According to PBEsol, Pt2CuAl (space group Pmmm) has a volume of 13.6 Å³/atom.

According to HISS, IrCu (space group I4₁/amd, no. 141) has a volume of 12.9 Å³/atom.

According to HSE06, Hf₅Mo₂ (space group I4/mmm, no. 139) has a volume of 20.5 Å³/atom.

According to r2SCAN+SOC, YSnGe (space group P63/mmc) has a volume of 24.8 Å³/atom.

At the MS-PBEl level, CdGa4Bi4Se (space group R3m) shows a volume of 31.9 Å³/atom.

Experimentally, WNi4 (I4/m) has a volume of 11.67 Å³/atom (diffraction). According to r2SCAN, WNi4 (space group I4/m) has a volume of 11.4 Å³/atom.

According to r2SCAN, HfCrN (space group P4/nmm, no. 129) (-1% uniaxial strain along [001]) has a volume of 11.8 Å³/atom.

When NbS (P-6m2) is measured, the volume is 15.55 Å³/atom (diffraction). According to BEEF-vdW, NbS (space group P-6m2, no. 187) has a volume of 15.7 Å³/atom.

According to GFN1-xTB (tight binding), Ga3Al5PAs7 (space group Pm) has a volume of 22.4 Å³/atom.

According to SevenNet-0 (machine-learned potential), Cd₂N (space group Pbcn, no. 60) has a volume of 17.1 Å³/atom.

According to r2SCAN, Ag2ZnSnS4 (space group P2) has a volume of 23.3 Å³/atom.

According to mBEEF, TaNi (space group Pm-3m, no. 221) has a volume of 13.9 Å³/atom.

At the PET-OMat-S (machine-learned potential) level, Cu₂Co₂PtAl₅ (space group C2/m, no. 12) shows a volume of 12.9 Å³/atom.

As measured, PbTeO3 (C2/c) has a volume of 17.46 Å³/atom (295 K, diffraction). According to MACE-MPA-0 (machine-learned potential), PbTeO3 (space group P21/c) has a volume of 19.4 Å³/atom.

At the PET-OMat-S (machine-learned potential) level, Ag5PdAl9 (space group R3) (+3.6% biaxial strain in the (10-10) plane) shows a volume of 18.4 Å³/atom.

In experiments on ZnS (P63mc), the volume is 19.78 Å³/atom (16-layer polytype, diffraction). At the r2SCAN level, ZnS (space group P63mc) shows a volume of 19.6 Å³/atom.